First-principles data

1. W4CrMoN6 (space group P1, No. 1): HSE06 computed energy gap 0.00 eV
2. Sb2S2BrI (space group Pmn2_1, No. 31), atomically thin sheet, N = 2 layers: PBEsol+D3 ionisation energy 5.69 eV
3. (100) TiGeSb surface (space group P4/nmm, No. 129), thickness t = 7.4 Å: LDA (remark: doubtful: it includes the strain energy of another functional's geometry) surface energy per unit area 1.58 J/m^2
4. B2 CoAl (space group Pm-3m), (110) surface, 12.0 Å film: PBE (remark: doubtful: it includes the strain energy of another functional's geometry) surface energy per unit area 2.09 J/m^2
5. Ba2SrP2O8 (space group R-3m), neutral Sr-on-Ba antisite, 26-atom cell, from the pure elements: WC ΔE_f 0.07 eV
6. (001) rutile HfO2 surface (space group P4_2/mnm, No. 136), thickness t = 4.8 Å: PBE surface energy per unit area 2.24 J/m^2
7. NbSe2 (space group P6_3/mmc, No. 194), atomically thin sheet, layer number N = 1: PBE near-Fermi-level density of states (DOS, window half-width ≈ 0.2 eV) 0.874 states/eV per atom
8. In5AlAs6 (space group P1, No. 1), In-site Mg (site 2 of 5), substitution level 1/20: LDA computed energy gap between occupied and unoccupied states 0.000 eV
9. GeBiSbTe4 (space group R3m, No. 160), atomically thin sheet, N = 2 layers: HSEsol computed energy gap 0.75 eV [expt.: bulk GeBiSbTe4 (trigonal, R-3m): band gap = 0.2 eV]
10. MoSTe, sheet: LDA m_h* (harmonic average over directions) 4.029 m₀
11. LiAgBi2I8 (space group C2/m, No. 12): r2SCAN formation enthalpy -0.78 eV per atom
12. ZrTiSe4 (space group P2/m, No. 10), atomically thin sheet, layer number N = 1: PBE+D3(BJ) (remark: doubtful) near-Fermi-level density of states (DOS, window half-width ≈ 0.2 eV) 0.169 states/eV per atom
13. GaS (space group R-3m, No. 166): r²SCAN+D3(BJ) volume 21.5 Å3/atom [expt.: GaS (P63/mmc): volume = 21.57 Å³/atom (diffraction)]
14. (110) fcc Th surface, thickness t = 10.5 Å: PBEsol surface energy per unit area 1.46 J/m^2
15. HfS2, neutral missing Hf atom in a sheet, 36-atom simulation cell: PBEsol (remark: doubtful: the moment doesn't fit the electron count, so bands are partly filled on this k-mesh) net magnetic moment of the simulation cell (spin only) 3 Bohr magnetons, largest local magnetic moment (spin contribution) 0.240 Bohr magnetons
16. BaCu2As2 (space group I4/mmm), (101) surface, 7.9 Å film: PBEsol surface energy per unit area 0.65 J/m^2
17. Au, Ni substitutional, substitution level 1/27: PBE lattice parameter a 4.136 angstrom, average nearest-neighbor distance at the 12-coordinate dopant site 2.875 angstrom, relative change in mean atomic volume -1.409 %
18. BaCa3Ti4O12 (space group Im-3m, No. 229): PBE volume 12.1 Å3/atom
19. SnCuO2 (space group P4mm, No. 99), atomically thin sheet, N = 2 layers: r²SCAN+D3(BJ) energy of cleavage 0.34 J/m^2
20. In2Si25C27 (space group Imm2), close pair: PBE computed largest gap near E_F 0.807 eV, computed energy gap between occupied and unoccupied states 0.000 eV
21. LaPtSb (space group F-43m, No. 216), Sb-site Cd, substitution level 1/8: PBEsol energy of substitution 1.83 eV
22. (110) bcc In surface, thickness t = 10.8 Å: PBE+D3 near-Fermi-level density of states (DOS, window half-width ≈ 0.2 eV) 0.485 states/eV per atom
23. Sr2ZrRuO6 (space group C2/m): r2SCAN largest local magnetic moment (spin contribution) 1.518 Bohr magnetons
24. (111) L12 TiZn3 surface, thickness t = 4.5 Å: RPBE E_vac − E_F 3.41 eV
25. CuAu-ordered CuInSe2: PBEsol lattice parameter a 4.098 angstrom, c-axis lattice parameter 5.737 angstrom, density ρ 5.798 g/cm³, mean nearest-neighbor separation 2.451 angstrom, mean nearest-neighbour (NN) distance of indium for a coordination number of 4 2.616 angstrom [expt.: CuInSe2 (chalcopyrite, I-42d): density = 5.77 g/cm³]
26. (110) tetragonal WB surface, thickness t = 6.6 Å: rev-vdW-DF2 E_vac − E_F 4.97 eV
27. Sr5Al9 (space group R-3m), neutral Sr vacancy (18-fold site), 28-atom cell, Sr-rich: PBE ΔE_f 1.84 eV
28. (100) rutile GeO2 surface, thickness t = 8.9 Å: r2SCAN electron affinity χ 5.95 eV
29. TaSe2 (space group P6_3/mmc, No. 194), neutral missing Ta atom, in the selenium-rich limit, using a cell of 24 atoms: MACE-MPA-0 (machine-learned potential) (remark: doubtful: it includes the strain energy of another functional's geometry) ΔE_f 1.27 eV
30. PdSe2 (space group Pbca, No. 61), neutral Pd-on-Se antisite defect, 24-atom simulation cell: rVV10 near-Fermi-level density of states (DOS, window half-width ≈ 0.4 eV) 0.616 states/eV per atom
31. BaBiS2F, sheet: PBE electron affinity χ 4.51 eV
32. Bi2Sb2SeS3Te2 (space group Pm, No. 6): PBE+D3(BJ) lattice parameter a 7.110 angstrom, b-axis lattice constant 4.100 angstrom, c-axis lattice parameter 9.774 angstrom, density ρ 6.554 g/cm³, mean nearest-neighbor separation 2.794 angstrom, lattice angle β of the conventional cell 103.9 degrees